Simulation summary

| compound | symmetry | case | expt. | theory | volume [Å³/atom] |
|---|---|---|---|---|---|
| CuSrLaTeO6 | F-43m | - | - | SevenNet-0 (machine-learned potential) | 13.2 |
| SnGeSe2 | Pmc2_1 | - | - | rev-vdW-DF2 | 25.3 |
| body-centered cubic niobium | - | - | volume = 17.98 Å³/atom (diffraction) | RPBE | 18.4 |
| HfZrNbN3 | Imm2 | - | - | DFT (PBE) | 11.6 |
| Tl3NbSe4 | I-43m | - | - | DFT (PBE) | 32.5 |
| Ru2GeSi | P2_1 | - | - | MACE-MPA-0 (machine-learned potential) | 13.9 |
| Sr2ScTaO6 | P4/mmm | - | - | DFT (LDA) | 12.8 |
| Hg4ZnSe5 | R3m | - | - | Stillinger-Weber (force field) | 26.9 |
| Ag2LiScCl6 | Fm-3m | - | - | DFT (LDA) | 20.9 |
| Cd3ZnTe4 | Cm | biaxially strained by -1.5% in the (001) plane | - | DFT (r2SCAN) | 33.0 |
| NaNbSe2 | P63/mmc | +2.4% biaxial strain in the (0001) plane | unstrained NaNbSe2 (P63/mmc): volume = 20.10 Å³/atom (diffraction) | DFT (PBEsol) | 20.6 |
| hexagonal gallium phosphide | - | - | GaP (F-43m): volume = 20.24 Å³/atom (diffraction) | MACE-MPA-0+D3(BJ) (machine-learned potential) | 20.3 |